| Formula | Symmetry | Functional | Volume [Å³ per atom] | expt. |
|---|---|---|---|---|
| strontium tetraphosphate (Sr$_{3}$P$_{4}$O$_{13}$) | No. 2 | r2SCAN | 14 | volume = 13.49 Å³/atom (diffraction) |